Computed values

Q: What does r2SCAN give for MgZn4S4Se (space group R3m) (remark: without LO-TO splitting)?
A: The highest zone-center phonon frequency is 392 cm⁻¹.

Task: estimate the r2SCAN result for YCu2Al3 (space group No. 191).
Answer: volume 16 Å³ per atom

Q: What does HSE06 give for Sr2Sn4Sb3As (space group No. 8)?
A: The energy of mixing from SrSn2Sb2 and SrSn2As2 in the R-3m structure is 8.467 meV/atom.

Task: estimate the r2SCAN result for Cu3AlS4 (space group No. 121).
Answer: formation energy -0.6 eV per atom

Q: What does r2SCAN+SOC give for Mg3VO4 (space group P2/c) (-3.6% biaxial strain in the (100) plane)?
A: The largest spin moment on one atom is 2.463 μB and the largest orbital moment on one atom, in size is 0.020 μB.

When GeO2 (P3221) is measured, the C11 is 68.1 GPa (single crystal, Brillouin scattering), the C12 is 22 GPa (single crystal, Brillouin scattering), the C13 is 32 GPa (single crystal, Brillouin scattering) and the C33 is 118 GPa (single crystal, Brillouin scattering). When GeO2 (amorphous) is measured, the shear modulus is 18 GPa and the Young's modulus is 43 GPa.
Q: What does PET-OMAD-S (machine-learned potential) give for quartz-type germania?
A: The shear modulus (Hill average) is 24.19 GPa, the Young's modulus (Hill average) is 59.22 GPa, the elastic constant C11 is 53.32 GPa, the elastic constant C12 is 20.04 GPa, the elastic constant C13 is 21.63 GPa and the elastic constant C33 is 101.4 GPa.

Q: What does PBEsol give for Zr6Al2GaC3 (space group No. 12) ((001) biaxial strain, ε = -1%) (remark: without LO-TO splitting)?
A: The highest zone-center phonon frequency is 608 cm⁻¹.

Task: estimate the r2SCAN result for MgPt6Cu (space group No. 225).
Answer: electron-phonon coupling constant λ 0.435 and electrons' mean free path at 300 K 8.605 nm

Task: estimate the HSE06 result for AgAlSe2O8 (space group C2/m) (remark: doubtful: it includes the strain energy of another functional's geometry).
Answer: formation energy -1.1 eV per atom

Q: What does HSE06 give for Co7Cu (space group No. 225) (remark: without LO-TO splitting)?
A: The highest zone-center phonon frequency is 286 cm⁻¹.

Task: estimate the PET-OMat-S (machine-learned potential) result for W3Te4 (space group No. 176) (uniaxial strain ε = -1.5% along [1-100]) (remark: without LO-TO splitting).
Answer: highest zone-center phonon frequency 201 cm⁻¹

Q: What does PBEsol give for Ir2Ni (space group No. 164)?
A: The volume is 13 Å³ per atom.